formula	symmetry	system	functional	remark	volume [Å³/atom]	expt.
ordered Hg0.5Zn0.5S	P-3m1	-	PBEsol+D3(BJ)	doubtful: it relaxed to a cell whose proportions differ from the given one's by over 8%	21.4	-
titanium(IV) oxide(B)	-	-	rigid-ion Morse (force field)	doubtful: it relaxed to a cell whose proportions differ from the given one's by over 8%	12.3	TiO2 (P42/mnm): volume = 10.38 Å³/atom (diffraction)
potassium bismuth oxide KBiO2	R-3m	-	r2SCAN	-	17.4	KBiO2 (C2/c): volume = 18.92 Å³/atom (diffraction)
diindium trisulfide	R-3c	-	PBEsol	-	21.9	volume = 21.83 Å³/atom (diffraction)
ordered In0.6Ga0.4Sb	Cm	-	PET-MAD-S 1.6+D3(BJ) (machine-learned potential)	-	31.9	-
ordered InGa0.5Al0.5O3	Cm	+1% biaxial strain in the (001) plane	SevenNet-l3i5+D3(BJ) (machine-learned potential)	-	12.0	-
CuPt-ordered GaP0.5As0.5	R3m	+0.75% biaxial strain in the (0001) plane	PET-MAD-S 1.6 (machine-learned potential)	-	21.7	-
CuZnS2	Pmc21	-0.75% uniaxial strain along [100]	PBE	-	19.0	-
manganese platinum germanide MnPtGe	P4_2/mmc	-	PBEsol	-	17.2	-
CdHgSSe	R3m	-	LAK	-	29.0	-
ordered Hf0.4Ti0.6O2	R-3m	-	r2SCAN+rVV10	-	9.7	-
copper	-	-	vdW-DF	-	12.5	volume = 11.81 Å³/atom (diffraction)
WNb2Mo3Co7	R3m	-0.75% biaxial strain in the (11-20) plane	MACE-MPA-0 (machine-learned potential)	-	13.0	-
cobalt metal	Fm-3m	-	PBEsol	-	10.4	volume = 11.13 Å³/atom (291 K, diffraction)
nickel vanadium arsenide NiVAs2	Pmn2_1	-0.8% uniaxial strain along [100]	CHGNet 0.3.0 (machine-learned potential)	-	15.0	-
barium aluminum tin oxide BaAl2SnO6	R32	at 2.5 GPa	MACE-MPA-0 (machine-learned potential)	-	11.4	-
bismuth ruthenium oxide BiRuO3	R3c	+1% biaxial strain in the (0001) plane	PBE	-	12.4	-
Ga3N2As	I-4m2	-1.5% biaxial strain in the (100) plane	PET-OMAD-S (machine-learned potential)	-	14.3	-
cesium mercury bismuth chloride Cs2HgBiCl6	P4/mmm	-	PBEsol	-	33.2	-
lanthanum sodium oxide LaNaO2	R-3m	-	PBEsol	-	19.8	-
manganous chloride	P-3m1	-	LDA+U	not the ground state	21.4	-
La2YAlO6	P4/mmm	-	SevenNet-0 (machine-learned potential)	-	13.7	-
L12 TaIr3	Pm-3m	-	LDA	-	14.3	volume = 14.67 Å³/atom (diffraction)
LiInPCl	R3m	at 4 GPa	CHGNet 0.3.0+D3(BJ) (machine-learned potential)	-	18.7	-
Ba2HfTiSe6	Pmm2	-	PBE	-	27.8	-
KBa4Sb3O	I4/mcm	-2.25% biaxial strain in the (010) plane	PBE	-	36.0	-
ordered Hf0.6Zr0.2Ti0.2N	Imm2	-1.5% biaxial strain in the (001) plane	SevenNet-l3i5 (machine-learned potential)	-	11.3	-
MgPtAgGa intermetallic	F-43m	at 2 GPa	TPSS	-	16.0	-
beta-GaS	P63/mmc	+4.5% biaxial strain in the (0001) plane	PBE+D3(BJ)	-	22.9	unstrained GaS (P63/mmc): volume = 21.57 Å³/atom (diffraction)
Pb3ZrTi2O9	P4mm	+1.6% uniaxial strain along [001]	MACE-MPA-0 (machine-learned potential)	-	14.9	-
HfSi2N4	Cc	-	PBE	-	10.9	-
ordered Ta0.25Nb0.75Se2	P2/m	+1% biaxial strain in the (100) plane	PBEsol	-	21.5	-